Computed values

S<sub>4</sub>TaW [P-3m1] by rev-vdW-DF2 → volume 19 Å³ per atom
MoS<sub>2</sub>Te<sub>2</sub>V [P-6m2] by PBE+D3(BJ) → volume 20 Å³ per atom
Heusler MnNi2Sb [Fm-3m] by SevenNet-0 (machine-learned potential) → volume 14 Å³ per atom [experiment: volume = 13.50 Å³/atom (diffraction)]
InSb<sub>3</sub>Te<sub>6</sub> [R3m] by PBE+D3(BJ) → volume 31 Å³ per atom
CrN<sub>2</sub>Ta [P3m1] by PET-OMat-S (machine-learned potential) → volume 12 Å³ per atom
PbTe<sub>2</sub>Zn [P-6m2], at 1.5 GPa by PBE+D3(BJ) → volume 34 Å³ per atom
ordered W<sub>0.75</sub>Mo<sub>0.25</sub> [R-3m], biaxially strained by -1% in the (0001) plane by r²SCAN → volume 16 Å³ per atom
CuS [P4<sub>2</sub>/mmc] by MACE-MPA-0 (machine-learned potential) → volume 18 Å³ per atom [experiment: CuS (P63/mmc): volume = 17.01 Å³/atom (diffraction)]
ordered CdSn<sub>0.5</sub>Si<sub>0.5</sub>O<sub>3</sub> [Fm-3m] by MACE-MPA-0 (machine-learned potential) → volume 11 Å³ per atom
Ge2Y2Te5 [P-3m1] by r2SCAN+rVV10 → volume 31 Å³ per atom
ordered ScGa<sub>0.5</sub>Al<sub>0.5</sub>O<sub>3</sub> [Cm], -1% [010] uniaxial strain by r2SCAN+D3(BJ)-ATM → volume 11 Å³ per atom
Al<sub>6</sub>Ru<sub>3</sub>Ti [Amm2] by r²SCAN → volume 14 Å³ per atom
ordered ZnSn<sub>0.5</sub>Ge<sub>0.5</sub>O<sub>3</sub> [R3], biaxially strained by +1.6% in the (10-10) plane by PBEsol → volume 11 Å³ per atom
Al3PAs2 [Imm2], +2% uniaxial strain along [100] by PBE → volume 23 Å³ per atom
fcc Ca [Fm-3m], -3% uniaxial strain along [001] by RPBE → volume 44 Å³ per atom [experiment: unstrained Ca (Fm-3m): volume = 43.34 Å³/atom (diffraction)]
B<sub>3</sub>N<sub>4</sub>Sb [Pmm2] by GFN1-xTB (tight binding) → volume 13 Å³ per atom
ordered Hf<sub>0.5</sub>Zr<sub>0.5</sub>O<sub>2</sub> [P-4m2], biaxially strained by +1.5% in the (001) plane by PBEsol → volume 11 Å³ per atom
SrMgCl4 [P4/mmm] by PET-OMat-S (machine-learned potential) → volume 25 Å³ per atom
CaCuP [P63/mmc], -1.5% biaxial strain in the (0001) plane by PET-MAD-S 1.6 (machine-learned potential) → volume 18 Å³ per atom
As<sub>2</sub>Ga<sub>3</sub>P [Imm2] by PET-OMAD-S (machine-learned potential) → volume 22 Å³ per atom
AlGa<sub>5</sub>N<sub>6</sub> [R3], biaxially strained by -1.6% in the (0001) plane by PBEsol → volume 11 Å³ per atom
Nd<sub>2</sub>O<sub>2</sub>Sb [I4/mmm], biaxially strained by +1% in the (110) plane by PET-OMat-S (machine-learned potential) → volume 22 Å³ per atom
CrGaO3 [R32] by PBEsol → volume 10 Å³ per atom
AgGe<sub>2</sub>MgNi<sub>2</sub> [Pmn2<sub>1</sub>] by PBE → volume 15 Å³ per atom